DFT results

| Crystal | Symmetry | System | Theory | Remark | Result | expt. |
|---|---|---|---|---|---|---|
| Sn2TiS3Se3 | No. 156 | (0001) biaxial strain, ε_∥ = -2.25%, ε_⊥ = 0 | HSE06 | - | computed direct band gap 0.942 eV | - |
| paraelectric LiNbO3 | R-3c | +1% uniaxial strain along [1-100] | HSE06@PBE | - | computed electronic band gap 4.5 eV | unstrained LiNbO3 (trigonal, R3c): band gap = 4.0 eV |
| AlIn2P2As | No. 156 | - | PBEsol | - | lowest zone-center optical phonon frequency (negative if imaginary) 45.21 cm^-1 | - |
| PbHfSr2O6 | No. 225 | - | PBE | - | computed electronic band gap 2.4 eV | - |
| HfRuN2 | P-6m2 | - | PBEsol | - | D(E) averaged from about 0.2 eV below to about 0.2 eV above E_F 0.719 states/eV per atom; mean Fermi velocity ⟨v_F⟩ 2.669 10⁵ m/s | - |
| cubic perovskite MoBaO3 | - | - | RPBE | - | D(E) averaged from about 0.2 eV below to about 0.2 eV above E_F 0.409 states/eV per atom | - |
| ordered CrHf0.5Ti0.5N2 | No. 10 | +3.6% shear, axes [100] and [010] | PBEsol | doubtful | D(E) averaged from about 0.2 eV below to about 0.2 eV above E_F 0.252 states/eV per atom; spin polarization near the Fermi level -61.91 %; maximum local spin moment 2.522 μ_B | - |
| NbHfN2 | No. 187 | - | PBEsol | - | θ_D^el 588.3 K | - |
| CrZrN2 | No. 123 | +2.25% (001) biaxial strain | r2SCAN | - | mean atomic volume 11 Å³ per atom | - |
| Ir3Fe | No. 221 | - | PBEsol | not the ground state | total magnetic moment per atom 0.7 Bohr magnetons per atom | - |
| PtCo3Fe4 | No. 123 | - | EAM (force field) | - | incompressibility 214 GPa | - |
| ReP2 | P63/mmc | - | PBEsol | - | mean atomic volume 15 Å³ per atom | - |
| MnCs2Se2 | No. 72 | in the Cs2MnTe2 lattice | LDA | - | total magnetic moment per atom 1.0 Bohr magnetons per atom | - |
| NiPt2Co | No. 47 | -1.5% (001) biaxial strain | AM05 | - | D(E) averaged from about 0.2 eV below to about 0.2 eV above E_F 1.202 states/eV per atom; mean Fermi velocity ⟨v_F⟩ 3.096 10⁵ m/s; spin polarization near the Fermi level -39.80 %; maximum local spin moment 1.812 μ_B | - |
| VRuFeO6 | No. 102 | - | r2SCAN | - | total magnetic moment per atom 0.9 Bohr magnetons per atom | - |
| AlN | F-43m | - | revPBE+D3(BJ) | - | computed direct band gap 4.470 eV | AlN (F-43m): smallest direct gap = 5.93 eV (film, spectroscopic ellipsometry) |